stannic oxide (SnO2) [No. 180], external pressure of 4 GPa / rigid-ion Morse (force field) / volume per atom: 22.8 Å³/atom [experimental value: SnO2 (P42/mnm) at ambient pressure: volume = 11.97 Å³/atom (diffraction)]
LaLi2Sn [No. 225] / GGA-PBE / N(E) within ~0.2 eV of EF: 0.363 states/eV per atom / average vF: 6.215 10⁵ m/s / isotropic shear modulus μ (Hill approximation): 29.71 GPa / isotropic Young's modulus in the Voigt–Reuss–Hill (VRH) scheme: 72.85 GPa / C11: 89.02 GPa / C12: 21.98 GPa
zinc-blende GeC [F-43m], +2% biaxial strain in the (001) plane / GGA-PBE / volume per atom: 12.5 Å³/atom
potassium fluoride (KF) [No. 225], external pressure of 7.5 GPa / PET-MAD-S 1.6 (machine-learned potential) / volume per atom: 16.2 Å³/atom [experimental value: KF (Fm-3m) at ambient pressure: volume = 19.11 Å³/atom (diffraction)]
Al2Co9Ni [No. 164], external pressure of 2.5 GPa / GGA-PBEsol / volume per atom: 10.7 Å³/atom
Sn3SiO8 [Cmmm] / GGA-PBE / formation energy from the elements: -1.81 eV per atom
C2Hf5N3 [No. 166] / GGA-PBE / N(E) within ~0.2 eV of EF: 0.225 states/eV per atom
Ge13Sn [No. 8] / DFT-LDA / formation energy from the elements: 0.02 eV per atom
chalcopyrite cadmium tin arsenide [No. 122] / r2SCAN meta-GGA / isotropic shear modulus μ (Hill approximation): 25.69 GPa / isotropic Young's modulus in the Voigt–Reuss–Hill (VRH) scheme: 66.76 GPa / C11: 77.87 GPa / C12: 44.24 GPa / C13: 44.78 GPa / C33: 75.95 GPa [experimental value: Young's modulus = 75.3 GPa]
selenium (Se) [No. 152], uniaxially strained by +1% along [11-20] / DFT-LDA (remark: doubtful: the gap is so narrow that the bands may be inverted) / orientationally averaged effective hole mass (harmonic average): 0.142 m0 [experimental value: unstrained Se (trigonal, P3121): hole mass = 1.4 m_e (density-of-states)]
tetragonal stannous oxide, (001) biaxial strain, ε = +3% / rev-vdW-DF2 / average of the two in-plane principal stresses (tension taken as positive): 4.384 GPa
ordered In0.5Al0.5P [No. 115], +1% strain along the [001] axis, no transverse cell relaxation / PBEsol+D3(BJ) / strain energy Es: 0.778 meV/atom / σ (uniaxial, tension positive): 1.079 GPa